First-principles data

Experimentally, unstrained CeC3O6H3 (R3m) has a volume of 10.49 Å³/atom (296 K, diffraction).
Q: What does DFT (PBEsol) give for CeC3O6H3 (R3m) (+2% biaxial strain in the (0001) plane)?
A: The V/N is 10 Å³/atom.

Q: What does MACE-MPA-0 (machine-learned potential) give for Pb4Sn2Nb2O13 (Imm2)?
A: The V/N is 15 Å³/atom.

Q: What does RPBE give for LaKO2 (P63/mmc) (at 1 GPa)?
A: The calculated minimum vertical band gap is 1.483 eV.

Q: What does DFT (PBE) give for NbZr3O8 (I4/mmm, No. 139)?
A: The formation energy from the elements is -3.1 eV/atom.

Task: estimate the DFT (PBEsol) result for HgZn4S5 (R3m) (-1% uniaxial strain along [1-100]).
Answer: V/N 20 Å³/atom

Q: What does DFT (r2SCAN) give for KMnH3 (Pm-3m, No. 221) (spin-unpolarized) (remark: doubtful)?
A: The density of states within about 0.4 eV of the Fermi energy is 0.900 states/eV per atom.

Task: estimate the DFT (PBEsol) result for MnFeGa4O8 (F-43m, No. 216) (-1.2% uniaxial strain parallel to [110]) (remark: not the ground state).
Answer: highest spin magnetic moment among all atomic sites 4.362 μB, elastic strain energy 0.959 meV/atom and stress along the uniaxial loading direction (positive for tension) -2.296 GPa

As measured, Ta (Im-3m) has a volume of 18.06 Å³/atom (diffraction).
Q: What does DFT (PBEsol) give for Ta (Im-3m, No. 229)?
A: The V/N is 18 Å³/atom.

Task: estimate the hybrid DFT (HSE06) result for ordered Cd0.5Hg0.5Se0.5Te0.5 (Pmm2, No. 25) (shear strain of +5.4% between the [001] and [010] directions) (remark: doubtful: the step to a band edge, which was taken from another method's bands, may not hold here).
Answer: calculated minimum vertical band gap 0.225 eV

Experimentally, AlNi (Pm-3m) has a volume of 11.96 Å³/atom (diffraction).
Q: What does PET-MAD-S 1.6 (machine-learned potential) give for AlNi (C2/m, No. 12)?
A: The V/N is 12 Å³/atom.

Task: estimate the MACE-MPA-0 (machine-learned potential) result for NiAs-type SnCu.
Answer: formation energy from the elements 0.0 eV/atom

Task: estimate the DFT (PBE) result for LuAlO3 (P63/mmc).
Answer: direction-averaged hole mass mh (harmonic mean) 1.180 m₀

Q: What does PET-OMat-S (machine-learned potential) give for Ga4AlBN6 (P3m1) (remark: without LO-TO splitting)?
A: The highest-frequency Γ mode without LO–TO splitting is 1098 cm⁻¹.

Task: estimate the DFT (r2SCAN) result for ordered TiSi0.5Ge0.5 (Pmmm, No. 47).
Answer: V/N 15 Å³/atom

Q: What does HSE06@PBE give for Ag2Mg2CS (P4mm, No. 99) (in the Na2Mg2CS lattice)?
A: The calculated bandgap energy is 1.2 eV.

Q: What does RPBE give for cubic ZrO2 (at p = 6 GPa)?
A: The direction-averaged hole mass mh (harmonic mean) is 0.709 m₀.

Experiment gives MgZnO2 (alloy, P63mc) a band gap of 4.5 eV (film).
Q: What does HSE06@PBE give for MgZnO2 (P3m1) (+1.5% biaxial strain in the (0001) plane)?
A: The calculated minimum vertical band gap is 3.435 eV.

Task: estimate the DFT-LDA result for Zn3SSeTe (Imm2, No. 44).
Answer: calculated minimum vertical band gap 1.152 eV

Q: What does DFT (PBE) give for RuPtNiSi6 (P3m1, No. 156)?
A: The density of states within about 0.2 eV of the Fermi energy is 0.264 states/eV per atom.

Q: What does MACE-MPA-0 (machine-learned potential) give for TaTiGe2 (Immm, No. 71)?
A: The formation energy from the elements is -0.3 eV/atom.

Task: estimate the PET-OMat-S (machine-learned potential) result for CaSn (Cmcm, No. 63).
Answer: V/N 31 Å³/atom

Q: What does DFT (PBE) give for ordered In0.25Al0.75N (P3m1, No. 156) (at p = 6 GPa)?
A: The average electron effective mass is 0.29 m₀.

Q: What does DFT (PBEsol) give for Al4As3N (P-43m, No. 215) (in the Ga4As3N lattice) (remark: doubtful)?
A: The density of states within about 0.2 eV of the Fermi energy is 0.045 states/eV per atom.

Task: estimate the DFT (PBE) result for ordered Hf0.5Ti0.5Se2 (I-4m2, No. 119) (at p = 5 GPa).
Answer: V/N 22 Å³/atom

Q: What does DFT (PBE) give for KYS2 (R-3m, No. 166) (in the KBiS2 lattice)?
A: The static relative permittivity is 14.

Q: What does DFT (PBEsol) give for SnSi3O8 (C2/m) (-2% uniaxial strain along [010])?
A: The elastic strain energy is 5.858 meV/atom and the stress along the uniaxial loading direction (positive for tension) is -10.53 GPa.

Q: What does LAK give for ordered Hf0.5Ti0.5VO4 (Imm2, No. 44) ((001)-plane biaxial strain: +1.6%, cell clamped out of plane)?
A: The calculated bandgap energy is 0.0 eV.

Task: estimate the DFT (r2SCAN) result for FePtGe2 (P21, No. 4) (-1.2% biaxial strain parallel to (001)).
Answer: magnetic moment 0.0 Bohr magnetons per atom

Q: What does DFT-LDA give for TiFe5Co6 (P2/m, No. 10) (shear strain of +0.75% between the [001] and [010] directions)?
A: The avg. NN distance rNN is 2.385 Å, the min. Fe–1NN distance is 2.373 Å and the maximum first-shell bond length around iron is 2.848 Å.

Task: estimate the PET-OMAD-S (machine-learned potential) result for NbC (P63/mmc, No. 194) (remark: without LO-TO splitting).
Answer: highest-frequency Γ mode without LO–TO splitting 624 cm⁻¹

Task: estimate the SevenNet-l3i5 (machine-learned potential) result for Sc2AgCuCl8 (P-4, No. 81).
Answer: bulk modulus B 5 GPa

Q: What does DFT (PBE) give for Ag2Cu2OS (Cmm2) (-3% uniaxial strain along [100])?
A: The unit-cell parameter a is 6.111 Å, the length of lattice vector b is 7.745 Å, the c-axis lattice parameter is 4.824 Å, the density ρ is 5.686 g cm⁻³, the avg. NN distance rNN is 1.991 Å and the min. S–1NN distance is 2.118 Å.